Simulation summary

## Mg$_2$SnHg$_3$Se$_3$Te$_3$ (Cm, No. 8)
PET-MAD-S 1.6 (machine-learned potential) results
average volume per atom: 32.2 A^3/atom

## CaPb$_4$S$_5$ (Immm, No. 71)
DFT-PBEsol results
average volume per atom: 25.1 A^3/atom

## strontium acetylide-I
DFT-PBEsol results
average volume per atom: 18.4 A^3/atom
experimental value: volume = 19.09 Å³/atom (diffraction)

## Sn$_2$STe$_3$ (Cm, No. 8)
r²SCAN+D3(BJ) results
average volume per atom: 36.8 A^3/atom

## Zn$_4$S$_2$SeTe (Cm, No. 8)
DFT-PBEsol results
average volume per atom: 22.0 A^3/atom

## Mg4Cu2SnGe (P-6m2)
DFT-PBEsol results
average volume per atom: 18.4 A^3/atom

## Lu$_2$Ti$_2$O$_7$ (lutetium dititanate) (C2/m, No. 12), uniaxial strain ε = +1.5% along [001]
DFT-HSE06 results
average volume per atom: 14.3 A^3/atom

## ZrSe$_2$ (zirconium(IV) selenide) (R-3m, No. 166), (0001) in-plane biaxial strain of -0.75%
DFT (LDA) results
average volume per atom: 24.4 A^3/atom

## LaIrSb (P6$_3$/mmc, No. 194)
DFT-r2SCAN results
average volume per atom: 25.1 A^3/atom

## Ti2Rh (I4/mmm), -0.5% biaxial strain in the (100) plane
DFT-HSE06 results
average volume per atom: 15.0 A^3/atom

## Mg6ZnSn (Amm2)
DFT-HSE06 results
average volume per atom: 21.8 A^3/atom

## L10 MnPd, uniaxial strain ε = -0.75% along [110]
TM results
average volume per atom: 14.3 A^3/atom
experimental value: unstrained MnPd (P4/mmm): volume = 14.84 Å³/atom (diffraction)

## ZnInAsSe (R3m, No. 160), (0001) in-plane biaxial strain of +0.5%
DFT-PBEsol results
average volume per atom: 25.6 A^3/atom

## Ge$_4$Si (C2/m, No. 12)
PET-OMAD-S (machine-learned potential) results
average volume per atom: 22.1 A^3/atom

## Zn$_2$SiO$_4$ (zinc orthosilicate) (I-42m, No. 121)
MACE-MPA-0 (machine-learned potential) results
average volume per atom: 12.9 A^3/atom
experimental value: Zn2SiO4 (R-3): volume = 12.42 Å³/atom (diffraction)

## Ca$_2$RhCuGa (Imm2, No. 44), P = 1 GPa
HISS results
average volume per atom: 20.7 A^3/atom

## In2GaAlSb4 (Pm)
DFT-r2SCAN results
average volume per atom: 32.1 A^3/atom

## Ba$_3$Sc$_4$O$_9$ (R-3, No. 148)
DFT-HSE06 results
average volume per atom: 14.3 A^3/atom

## PtGe (platinum monogermanide) (P3m1, No. 156)
DFT-HSE06 results
average volume per atom: 18.6 A^3/atom
experimental value: PtGe (Pnma): volume = 16.08 Å³/atom (diffraction)

## Ni$_3$Zn$_3$Al (R-3m, No. 166)
DFT-HSE06 results
average volume per atom: 13.1 A^3/atom

## MgCd$_2$HgTe$_4$ (P-42m, No. 111), P = 4 GPa
r²SCAN+D3(BJ) results
average volume per atom: 31.6 A^3/atom

## rutile germanium(IV) oxide, (110) in-plane biaxial strain of +2%
rigid-ion Morse (force field) results
average volume per atom: 9.7 A^3/atom
experimental value: unstrained GeO2 (P42/mnm): volume = 9.23 Å³/atom (diffraction)

## chalcopyrite copper aluminium ditelluride, (001) in-plane biaxial strain of -1.6%
DFT-HSE06 results
average volume per atom: 27.2 A^3/atom

## AgGaSe$_2$O$_8$ (C2/m, No. 12)
GAM results
average volume per atom: 14.5 A^3/atom